Calculated properties

[GGA-PBEsol] PdTi2Zn (No. 139): cell volume per atom = 14.8 Å^3/atom
[r²SCAN] Au2AlBSe4 (I-4): cell volume per atom = 21.5 Å^3/atom
[r²SCAN] B2Cr3V (No. 42): lowest ω_opt(Γ) (< 0 if imaginary) = -155.7 cm^-1
[AM05] zincblende OSr: cell volume per atom = 21.4 Å^3/atom [measured: OSr (Fm-3m): volume 17.19 Å³/atom (298 K, diffraction)]
[DFT-LDA] Bi2Sb2STe5 (R3m): calculated electronic band gap = 0.39 eV
[HSE] AuCaLaZn (No. 216): lowest ω_opt(Γ) (< 0 if imaginary) = 57.63 cm^-1
[PET-OMat-S (machine-learned potential)] Si2Ta2TiZr (No. 99): cell volume per atom = 17.6 Å^3/atom
[GGA-PBEsol] Au3Ni (No. 139): phonon resistivity ρph perpendicular to c at room temperature = 2.812 micro-ohm cm, ρc (phonon-limited, 300 K) = 2.376 micro-ohm cm, electron-phonon interaction constant lambda = 0.097, 300 K electron mean free path = 35.77 nm
[GW (G₀W₀@PBE)] MgC2 (P42/mnm): calculated electronic band gap = 4.29 eV
[r²SCAN] Rb4SeTe (No. 166), -2.4% biaxial strain in the (11-20) plane (remark: without LO-TO splitting): highest-frequency Γ mode without LO–TO splitting = 112 cm^-1
[HSE] Cs2AuCdI (P4/nmm), at 4 GPa (remark: without LO-TO splitting): highest-frequency Γ mode without LO–TO splitting = 119 cm^-1
[HISS+SOC] chalcopyrite CuGaTe2 (I-42d), +1% uniaxial strain along [100]: calculated electronic band gap = 1.53 eV [measured: unstrained CuGaTe2 (chalcopyrite, I-42d): band gap 1.2 eV (300 K)]